Computed values

Calculations on a F_N center in pyrite platinum pernitride (1 out of 16) with r2SCAN meta-GGA (remark: doubtful: the moment doesn't fit the electron count, so bands are partly filled on this k-mesh) yield a net spin magnetization integrated over the cell of 1.125 Bohr magnetons and a maximum atom-resolved spin moment of 0.720 Bohr magnetons.
With DFT (PBEsol), we obtain for Mn₂YSi [No. 160] a wavenumber of the lowest-lying optical phonon at the Brillouin zone centre (negative if imaginary) of 141.9 cm⁻¹.
With DFT (PBEsol), we obtain for a Ga_Pt× center (next to 4 Hf and 8 Pt) in GaPt₆Hf [No. 123] (supercell size: 32 atoms) a density of states within about 0.4 eV of the Fermi energy of 0.309 states/eV per atom.
With r2SCAN meta-GGA, we obtain for AgScTe₂ (001) [No. 113] (thickness t = 18.2 Å) a CBM depth below vacuum of 4.26 eV.
Calculations on MnNaRb₂O₄ (010) [No. 11] (thickness t = 5.9 Å) with HSEsol yield a computed band-gap energy of 3.56 eV.
With MACE-MPA-0 (machine-learned potential), we obtain for Hf₃O [No. 182] a mean atomic volume of 17.2 Å³ per atom.
With PET-OMAD-S (machine-learned potential), we obtain for WZr₂Ge₂ [No. 127] a compression modulus of 160 GPa.
Calculations on a slab cut parallel to the (112̄0) plane of Al₃Pt₂ (t ≈ 8 Å, outermost Al atoms replaced with Ge) with DFT (PBEsol) yield a work function of 4.74 eV.
Calculations on BiAu₂Y₂ (100) [No. 127] (thickness t = 11.8 Å) with optB88-vdW yield a density of states within about 0.2 eV of the Fermi energy of 0.686 states/eV per atom.
With OFR2, we obtain for a Te_S center (site 2 of 4) in ordered Mg₀.₄Cd₀.₆S₀.₈Se₀.₂ [No. 44] (1 out of 20) a computed largest gap near E_F of 1.697 eV and a computed energy of the lowest unoccupied state relative to the highest occupied state of 1.697 eV.
With rVV10, we obtain for a K_Hf center in CdI2-type hafnium ditelluride (1 out of 9) an energy of substitution of 2.32 eV.
When undoped Rh2O3 (I, R-3c) is measured, the band gap is 1.4 eV. Calculations on S substituting for O (site 1 of 2) in Rh2O3 [Pbcn] (1 in 24) with r²SCAN0 yield a computed largest gap near E_F of 3.492 eV and a computed energy of the lowest unoccupied state relative to the highest occupied state of 3.492 eV.
With SevenNet-l3i5 (machine-learned potential), we obtain for NiCo₃Fe₃ [No. 160] a G_VRH of 101.5 GPa, a modulus of elasticity (Hill average) of 259.9 GPa, a C11 of 377.0 GPa, a C12 of 126.2 GPa, a C13 of 71.17 GPa and a C33 of 490.5 GPa.
Experimentally, KAsF6 (R-3) has a volume of 14.17 Å³/atom (291 K, diffraction). Calculations on potassium hexafluoroarsenate [No. 12] with DFT (PBEsol) yield a mean atomic volume of 15.7 Å³ per atom.
With DFT-LDA, we obtain for the (100) surface of UIr2Ge2 [P4/nmm] (8.3 Å film) (remark: not the ground state; doubtful: the result may have an error that comes from the set-up or the analysis) a maximum atom-resolved spin moment of 1.480 Bohr magnetons.
Calculations on Ga substituting for Si in Ti2CSi [P63/mmc] (12.5% Ga) with DFT (PBEsol) yield a density of states within about 0.4 eV of the Fermi energy of 0.365 states/eV per atom.
With DFT (PBEsol), we obtain for a Nb_V center (10-fold site) in NiV [No. 62] (1 out of 16) a density of states within about 0.4 eV of the Fermi energy of 1.026 states/eV per atom.
Calculations on a V_F× center in POF [No. 4] (supercell size: 36 atoms) with DFT-LDA yield a net spin magnetization integrated over the cell of 1 Bohr magnetons and a maximum atom-resolved spin moment of 0.869 Bohr magnetons.
With DFT (PBEsol), we obtain for a Ti_Cu× center (9-fold site) in Cu₄TiMg [No. 123] (vs. pure elements, 24 atoms/cell) a formation energy E_f of 0.96 eV.
Calculations on a neutral Cu-on-As antisite in Cu5As2O10 [P-1] (34-atom cell) with r2SCAN meta-GGA yield a computed largest gap near E_F of 0.266 eV and a computed energy of the lowest unoccupied state relative to the highest occupied state of 0.266 eV.
Calculations on MoKCs₂Br₄Cl₂ [No. 139] with optPBE-vdW (remark: doubtful: the cell and its end members may not have kept one structure) yield a mixing enthalpy with respect to Fm3̄m Cs₂KMoBr₆ and Fm3̄m Cs₂KMoCl₆ of 2.541 meV per atom.
With HISS, we obtain for potassium tin tribromide (100) [No. 63] (thickness t = 8.6 Å) a computed band-gap energy of 3.13 eV.
Calculations on Rh2O3(II)-type gallium oxide (010) (thickness t = 10.0 Å) with HSE06 hybrid DFT yield an ionization energy of 7.71 eV.
With r2SCAN meta-GGA, we obtain for Pd₃Fe₂Ni₂ [No. 8] a density of states within about 0.4 eV of the Fermi energy of 0.845 states/eV per atom, a DOS spin polarization near E_F of -64.38 % and a maximum atom-resolved spin moment of 3.115 Bohr magnetons.
Calculations on C substituting for N in Mg4VN4 [P-43m] (6.25% C) with DFT (PBEsol) yield a density of states within about 0.4 eV of the Fermi energy of 0.301 states/eV per atom, a DOS spin polarization near E_F of 72.70 %, a net spin magnetization integrated over the cell of 3 Bohr magnetons and a maximum atom-resolved spin moment of 0.909 Bohr magnetons.
Calculations on a Nb_Rh× center in RhNbP [No. 62] (vs. pure elements, 24 atoms/cell) with HSE06 hybrid DFT (remark: doubtful: it includes the strain energy of another functional's geometry) yield a formation energy E_f of 0.87 eV.
Calculations on Ga substituting for Ge in GeSi4C4Sn [Cm] (1 in 5) with PET-MAD-S 1.6 (machine-learned potential) yield an energy of substitution of -0.16 eV.
Calculations on a V_C× center (next to 5 Hf and 1 Zr) in Zr₂Hf₃C₂N₃ [No. 107] (supercell size: 50 atoms) with DFT (PBEsol) yield a density of states within about 0.4 eV of the Fermi energy of 0.256 states/eV per atom.
Calculations on a Li_Ni center in CrB-type nickel monoboride (1 out of 12) with HSE06 hybrid DFT yield an energy of substitution of 0.82 eV.
Calculations on a neutral In vacancy in La2Sc2In2O [I4/mmm] (35-atom cell, from the pure elements) with MACE-MPA-0 (machine-learned potential) yield a formation energy E_f of 2.13 eV.
With HSE06 hybrid DFT, we obtain for InSc₂Mg (110) [No. 47] (thickness t = 5.2 Å) (remark: doubtful: it includes the strain energy of another functional's geometry) a surface formation energy of 1.15 J/m^2.
With DFT (PBEsol), we obtain for GaRu₃Ti₂ (101̄0) [No. 164] (thickness t = 3.7 Å) (remark: doubtful) a density of states within about 0.2 eV of the Fermi energy of 1.174 states/eV per atom.